When a 2D slab of PtSe$_{6}$Sn$_{2}$ (C2/m, #12) (1L) is calculated with HSE06, the calculated E$_{gap}$ is 1.76 eV.

When Ca$_{8}$Ga$_{2}$Si(110) (C2/m, #12) (9.9 Å thick layer) is calculated with r2SCAN, the calculated E$_{gap}$ is 0.00 eV.

We ran r2SCAN on Pb$_{6}$Se$_{5}$Te(10$\bar{1}$0) (P$\bar{3}$m1, #164) (7.5 Å thick layer) and found that its calculated E$_{gap}$ is 1.13 eV.

We ran r2SCAN+SOC on IrRh$_{2}$Sc$_{3}$Sn$_{3}$(10$\bar{1}$0) (P$\bar{6}$2m, #189) (12.8 Å thick layer) and found that its calculated E$_{gap}$ is 0.00 eV.

When Al$_{3}$In$_{2}$P$_{5}$(11$\bar{2}$0) (R3m, #160) (8.0 Å thick layer) is calculated with HSEsol, the calculated E$_{gap}$ is 2.04 eV.

We ran LDA on La2Y2PtCu3 (Pmm2) and found that its calculated E$_{gap}$ is 0.00 eV.

We ran PBEsol on Mg2Pb2Se3Te (P1) (remark: doubtful: it relaxed to a cell whose proportions differ from the given one's by over 8%) and found that its calculated E$_{gap}$ is 0.85 eV.

We ran WC on MgSc$_{2}$Se$_{4}$ (P$\bar{4}$2m, #111) and found that its calculated E$_{gap}$ is 2.14 eV. In the lab, MgSc2Se4 (Fd-3m) shows an optical gap of 2.3 eV (a weak edge, below a stronger one near 2.8 eV, at 295 K, from a Tauc plot of absorption, on a powder).

We ran HSE06 on a (11$\bar{2}$0) surface slab of BiISr$_{2}$ (ca. 10 Å thick, in the ordered crystal's own setting, outermost Bi sites occupied by As) and found that its calculated E$_{gap}$ is 1.55 eV.

When Bi$_{2}$O$_{6}$U(11$\bar{2}$0) (P$\bar{3}$m1, #164) (7.8 Å thick layer) is calculated with PBEsol, the calculated E$_{gap}$ is 1.54 eV.

We ran r2SCAN on AsSbSc$_{12}$Se$_{10}$ (C2/m, #12) and found that its calculated E$_{gap}$ is 0.00 eV.

We ran HSE06 on GeNi$_{4}$SiSr$_{2}$(10$\bar{1}$0) (P$\bar{3}$m1, #164) (10.5 Å thick layer) and found that its calculated E$_{gap}$ is 0.00 eV.

We ran HSE06 on CdO$_{6}$SnW(100) (P4$_{2}$nm, #102) (9.7 Å thick layer) and found that its calculated E$_{gap}$ is 3.88 eV.

We ran PBEsol+DMFT on Fe$_{2}$Ir$_{3}$Zn(101) (P4/mmm, #123) (7.8 Å thick layer) and found that its calculated E$_{gap}$ is 0.00 eV.

We ran r2SCAN on fcc H$_{2}$Np(111) (11.8 Å thick layer) (remark: not the ground state) and found that its calculated E$_{gap}$ is 0.00 eV.

When Bi$_{2}$CsF$_{7}$(100) (Cmmm, #65) (7.3 Å thick layer) is calculated with HISS, the calculated E$_{gap}$ is 5.63 eV.

When Al$_{3}$GaN$_{3}$Sb (P3m1, #156) is calculated with r2SCAN-L, the calculated E$_{gap}$ is 0.00 eV.

When CaIr$_{2}$Zn$_{4}$(101) (I4/mmm, #139) (4.1 Å thick layer) is calculated with HSEsol, the calculated E$_{gap}$ is 0.00 eV.

When a sheet of ZrTeS4 (P2/m) (1 layer) is calculated with r2SCAN+rVV10, the calculated E$_{gap}$ is 1.44 eV.

We ran r2SCAN on CCrMoN(11$\bar{2}$0) (P3m1, #156) (5.6 Å thick layer) and found that its calculated E$_{gap}$ is 0.00 eV.

We ran r2SCAN on AsErPPd (P4/nmm, #129) and found that its calculated E$_{gap}$ is 0.00 eV.

We ran PBEsol on AlBN$_{2}$(010) (Pc, #7) (11.3 Å thick layer) and found that its calculated E$_{gap}$ is 2.89 eV.

We ran HSE06 on BaCu$_{2}$Te$_{2}$ (Pnma, #62) and found that its calculated E$_{gap}$ is 1.25 eV.

When Hf$_{3}$N$_{4}$(11$\bar{2}$0) (R$\bar{3}$m, #166) (8.5 Å thick layer) is calculated with HSE06, the calculated E$_{gap}$ is 1.70 eV. In experiments on bulk Hf3N4 (cubic Th3P4 type, I-43d), the band gap is 1.8 eV (nearly direct; spectroscopy combined with theory, soft X-ray spectroscopy).